Q: What does DFT-PBEsol give for TiPt2NiSi4 [Pm, No. 6]?
A: The shortest bond length from Ni to its first coordination sphere is 2.345 Å and the distance from Ni to its farthest first-shell neighbor is 2.471 Å.

Task: estimate the DFT-r2SCAN result for ScTiO3 [Pm-3m, No. 221] (at 4 GPa).
Answer: mean density of states in a window of roughly ±0.2 eV centred on E_F 0.510 states/eV per atom

Task: estimate the DFT (LDA) result for FeTi2S4 [C2/m, No. 12] (+1% biaxial strain in the (001) plane).
Answer: volume per atom 14.5 Å3/atom

Q: What does PET-OMAD-S (machine-learned potential) give for ordered Cd0.5Hg0.5Te [P3m1, No. 156] (-1.2% uniaxial strain along [1-100])?
A: The volume per atom is 34.3 Å3/atom.

Q: What does SCAN give for ScBiAl2O6 [R3, No. 146]?
A: The reciprocal of the direction-averaged inverse hole effective mass is 1.716 mₑ.

Task: estimate the TASK result for K2CuSb [Cmcm, No. 63] (-1% biaxial strain in the (001) plane).
Answer: reciprocal of the direction-averaged inverse hole effective mass 1.857 mₑ

Task: estimate the DFT-PBE result for hcp Cd.
Answer: mean density of states in a window of roughly ±0.2 eV centred on E_F 0.249 states/eV per atom, direction-averaged Drude plasma frequency 7.730 eV, Drude ħω_p (ab-plane component) 7.642 eV, Drude plasma energy ħω_p along the c axis 7.903 eV, direction-averaged resistivity scaling figure of merit (ρ_0λ) 12.33 10⁻¹⁶ Ω m² and bulk resistivity × MFP, basal plane 12.32 10⁻¹⁶ Ω m²

Q: What does TPSS give for HgGaSSe [R3m, No. 160] (remark: doubtful: it includes the strain energy of another functional's geometry)?
A: The formation energy from the elements is -0.12 eV per atom.

Q: What does DFT-PBE give for ZnSnO3 [C2/m, No. 12] (+3.6% uniaxial strain along [010])?
A: The calculated E_g (direct) is 0.681 eV.
As measured, unstrained ZnSnO3 (R-3) has an optical gap of 3.7 eV (at an unstated temperature, by optical absorption).

Task: estimate the PET-OMat-S+D3(BJ) (machine-learned potential) result for Cs2BiPO4 [C2, No. 5].
Answer: lowest zone-center optical phonon frequency (negative if imaginary) -280.9 cm⁻¹

Task: estimate the DFT-PBE result for SnGe2Se3 [Cm, No. 8] (+0.8% biaxial strain in the (001) plane).
Answer: E_strained − E_unstrained 0.591 meV per atom and mean in-plane normal stress in the tension-positive convention 0.507 GPa

Task: estimate the PBE+U result for EuMn2C2 [Fddd, No. 70].
Answer: formation energy from the elements -0.04 eV per atom

Task: estimate the DFT-PBE result for an ultrathin sheet of CdCl2.
Answer: ionization energy 8.15 eV

Q: What does WC give for Pt2Si [P63/mmc, No. 194]?
A: The calculated band gap E_g is 0.00 eV.

Q: What does MACE-MPA-0 (machine-learned potential) give for CsScNb2O7 [P4/mmm, No. 123]?
A: The volume per atom is 15.7 Å3/atom.

Task: estimate the PBE+D3(BJ) result for VMoS2Se2 [P3m1, No. 156].
Answer: net magnetic moment μ 0.13 Bohr magnetons per atom